Calculated properties

## SnPtS2Te2 (No. 44), under uniaxial strain of +2% in the [010] direction, other dimensions fixed
DFT-HSE06 results
remark: doubtful
calculated E_g (direct): 0.285 eV

## PbBi2Te2Se2 (No. 10), [100] axis strained uniaxially by -1.5%
N12-SX results
calculated E_g (direct): 0.803 eV

## zircon-type YbVO4
DFT-r2SCAN results
remark: 4f levels left out
calculated E_g (direct): 3.269 eV
expt.: band gap = 3.79 eV (optical absorption)

## BaSrY2O5 (No. 2), under biaxial strain of -0.75% in the (001) plane
DFT-PBEsol results
calculated E_g (direct): 3.156 eV

## Ca3GeO5 (P-43m)
DFT-HSE06 results
calculated E_g (direct): 4.154 eV
hole effective mass m_h* harmonically averaged over directions: 2.089 m0

## CaZrO3 (No. 38), constrained to the PbZrO3 lattice
TASK results
calculated E_g (direct): 5.311 eV

## Ca2ZrSnO6 (No. 25)
DFT-HSE06 results
calculated E_g (direct): 4.886 eV

## RbLiGeF6 (No. 149), +3% biaxial strain parallel to (11-20), zero out-of-plane strain
PBEsol0 results
calculated E_g (direct): 9.246 eV
median energy of optical excitations: 19.23 eV

## Be2Cd3SSe4 (I-4m2), -1.5% biaxial strain in the (001) plane
DFT-HSE06 results
calculated E_g (direct): 1.944 eV
energy difference ΔE with respect to the unstrained lattice: 2.694 meV atom⁻¹
average in-plane normal stress (+ tensile, − compressive): -1.163 GPa

## C2H6Zn (P21/c)
HSE06+D3(BJ) results
calculated E_g (direct): 5.690 eV

## Cs2LiRhF6 (No. 164)
DFT-HSE06 results
calculated E_g (direct): 4.558 eV

## CdV2O6 (P-31m)
DFT-PBEsol results
calculated E_g (direct): 1.504 eV

## Au2ZnGeSe4 (No. 31)
evGW0@r²SCAN results
calculated E_g (direct): 1.352 eV

## TiSSe (No. 24)
DFT-HSE06 results
calculated E_g (direct): 2.195 eV

## Sr4NbSb3O14 (Cm)
DFT-HSE06 results
calculated E_g (direct): 2.326 eV

## β-cristobalite SiO2 (No. 122), +2.4% biaxial strain parallel to (100), zero out-of-plane strain
DFT-PBEsol results
calculated E_g (direct): 5.605 eV
expt.: unstrained SiO2 (P42/mnm): optical gap = 8.75 eV (single crystal, 290 K, optical absorption threshold)